Simulation summary

crystal  symmetry  case  theory  remark  result  experimental value
tetragonal rutile VO2  -  +2% strain along the [001] axis, no transverse cell relaxation  PW91  -  magnetic moment 0.33 μB per atom  -
GeSi9  R3m  +3% biaxial strain in the (0001) plane  LDA  -  lattice constant a 3.957 Å; lattice constant c 46.42 Å; density 2.576 g/cm³; mean distance to the nearest neighbour 2.355 Å; shortest distance from Si to its first shell of neighbours 2.341 Å; longest distance from Si to its first shell of neighbours 2.412 Å  -
Cd2Zn2Se3Te  Pmm2  -  PBE  -  bulk modulus 47 GPa  -
ScCu2GaO4  C2/m  same cell size and shape as ScCu2InO4  PBEsol  doubtful  mean electronic relative permittivity 6.023; long-wavelength refractive index (mean over directions) 2.454  -
IrRhPt6  P-6m2  -  vdW-DF2  -  density of states within about 0.2 eV of the Fermi level 1.856 states/eV per atom  -
rutile ZnF2  -  [001] axis strained uniaxially by -3%  r2SCAN  -  electron effective mass 0.45 electron masses  -
MoSSe  P63mc  -  PET-OMat-S+D3(BJ) (machine-learned potential)  without LO-TO splitting  highest zone-center phonon 438 cm⁻¹  MoSSe (Janus 2H-type monolayer, P3m1): highest zone-centre phonon 441 cm⁻¹ (monolayer, 298 K, Raman)
ordered Ta0.25Nb0.75N  Pmm2  -  PBEsol  -  hole mass (harmonic mean over directions) 0.858 m_e  -
Mn3Co2Ni  Cmmm  -  PET-OMat-S (machine-learned potential)  -  bulk modulus 161 GPa  -
KSc2AgSe4  P2/m  -  PBE  -  hole mass (harmonic mean over directions) 0.347 m_e  -
ordered WS0.5Se1.5  Pmn21  -  PBE0@PBE  -  theoretical band gap 1.93 eV  -
tetragonal HfO2  -  -  GW (G0W0@PBE)  -  theoretical smallest direct gap 6.385 eV  HfO2 (monoclinic, P21/c): smallest direct gap 5.61 eV (powder, 300 K, diffuse reflectance)
ordered InSe0.5S0.5  Pmn21  under an applied pressure of 2 GPa  HSE06@PBE  -  theoretical smallest direct gap 1.958 eV  -
WTe2  -  sheet  WC  -  ionization energy 4.70 eV  -
HfZr2TiO8  Pmm2  -  SevenNet-0+D3(BJ) (machine-learned potential)  -  formation energy -3.32 eV per atom  -
ilmenite-type ZnGeO3  R-3  -  PBEsol  -  hole mass (harmonic mean over directions) 2.022 m_e  -
LaHg2  P6/mmm  -  PBEsol  -  density of states within about 0.2 eV of the Fermi level 0.691 states/eV per atom; mean Fermi velocity 5.594 10⁵ m/s; Drude plasma energy (mean over directions) 5.096 eV; Drude plasma energy (in the basal plane) 4.396 eV; Drude plasma energy (along c) 6.264 eV; resistivity times mean free path, ρλ (mean over directions) 11.83 10⁻¹⁶ Ω m²  -
ordered Sn0.5Ge0.5Se  R-3m  -2.4% (0001) biaxial strain  PBE  -  volume 24.5 Å³ per atom  -
Mo2Ni  Fm-3m  -  PBE  -  volume 15.9 Å³ per atom  -
NbFeCoSi  F-43m  -  PBEsol  -  volume 12.2 Å³ per atom  -
NiAuIn2  P2/m  -  LDA  -  formation energy -0.16 eV per atom  -
Hf5S3Se7  Cm  -  optB86b-vdW  doubtful  electron effective mass 0.49 electron masses  -
CdZn5S6  P3m1  -  mBJ  -  theoretical smallest direct gap 3.058 eV  -
TaS2  -  two-dimensional (2D) nanosheet, ε_biax = +1% in plane  SevenNet-0 (machine-learned potential)  -  energy relative to the unstrained cell 1.769 meV/atom; mean in-plane stress, positive in tension 0.836 N/m  -